First-principles data

Hf2NbCr2C5 in R3m, no. 160, antiferromagnetic order between adjacent (10-10) planes by PBE → net spin moment 0.00 μB per atom
MnPdTe2 in P-3m1, no. 164, -1% strain applied along the [0001] axis by PBEsol → net spin moment 0.88 μB per atom
Fe2TiO5 in Cmc21, +3% uniaxial strain along [100] by LAK → net spin moment 0.00 μB per atom
TiCoGe in P-62m, no. 189, +2.4% equibiaxial strain in (11-20), other strain components zero by PBE → net spin moment 0.09 μB per atom
CuCo2Ni in P-6m2, no. 187 by WC → net spin moment 1.01 μB per atom
CoTi in Pm-3m, on the lattice of CoAl by PBE (remark: doubtful) → net spin moment 0.25 μB per atom
TaTiV2O8 in Cm, no. 8, -1% (001) biaxial strain by PBEsol → net spin moment 0.25 μB per atom
CrTiCN in Pmmm by LDA → net spin moment 0.00 μB per atom
NiSiF6 in P4/mmm, no. 123 by LDA → net spin moment 0.15 μB per atom
PbCaFe2O6 in P4/mmm, no. 123 by PBE → net spin moment 0.72 μB per atom
MoVSe4 in Pc, no. 7 by PBEsol → net spin moment 0.16 μB per atom
Fe3Pt5 in Pm by r²SCAN → net spin moment 1.35 μB per atom
FeNbO4 in Cmmm, spins alternating (001) planes by PBEsol → net spin moment 0.00 μB per atom
FeCo3PtNi3 in P-4m2, no. 115, +1.6% [001] uniaxial strain, lateral dimensions fixed by PBEsol → net spin moment 1.24 μB per atom
RuPtMn2 in F-43m, no. 216 by AM05 (remark: not the ground state; doubtful) → net spin moment 1.19 μB per atom
VPtTe4 in P2/m by PBE+D3(BJ) → net spin moment 0.27 μB per atom
ordered MnGa0.6Al0.4 in C2/m, no. 12, FM by LDA (VWN) → net spin moment 1.19 μB per atom
normal spinel MnGa2O4 by PBEsol (remark: not the ground state) → net spin moment 0.71 μB per atom
MgNi2O3 in P-3m1, no. 164, -3% (0001) biaxial strain by WC → net spin moment 0.67 μB per atom
NiFe in R-3m, no. 166, +1% strain applied along the [11-20] axis by PBE → net spin moment 1.55 μB per atom; vs experiment: unstrained Fe0.5Ni0.5 (alloy, Fm-3m): saturation moment per atom = 1.69 μB (experimental value quoted from Swartzendruber et al.)
Ba2CoIn2O6 in Cm, no. 8 by r²SCAN → net spin moment 0.25 μB per atom
Sr11Eu3Sn3As12 in R3 by PBE+U → net spin moment 0.72 μB per atom
VNbO4 in P-4m2, no. 115, keeping the LuNbO4 lattice by optB86b-vdW → net spin moment 0.33 μB per atom
Cr2MoO9 in P4/mmm by revPBE → net spin moment 0.05 μB per atom